* H2PbAlO2F3 in P-1: SevenNet-l3i5 (machine-learned potential) volume 11.5 Å³ per atom [expt.: volume 11.03 Å³/atom (diffraction)]
* ordered Mg3Pd4Sb0.5As0.5 in P2/m: PET-OMAD-S (machine-learned potential) volume 15.8 Å³ per atom
* ordered Ba0.25Sr0.75S in P4/mmm: r2SCAN volume 29.1 Å³ per atom
* HfTeHI in R3m: rVV10 volume 23.3 Å³ per atom
* ordered Ga0.2Al0.8P0.4Sb0.1As0.5 in C2: PBEsol volume 22.4 Å³ per atom
* PtSnTe in Pca21: PET-OMAD-S (machine-learned potential) volume 22.9 Å³ per atom
* Ag3AlGa2S6 in P31m: PET-OMAD-S (machine-learned potential) volume 18.2 Å³ per atom
* BeSnSb2 in I-42d: PBEsol volume 27.6 Å³ per atom
* Rh4PtGa5 in P4/mmm: PBEsol volume 13.7 Å³ per atom
* HgMoNi2 in P4/mmm: PBEsol volume 13.8 Å³ per atom
* Fe6BSi2 in P-62m: PBEsol volume 10.4 Å³ per atom
* LiLaRhSi2 in F222: r²SCAN+SOC volume 17.8 Å³ per atom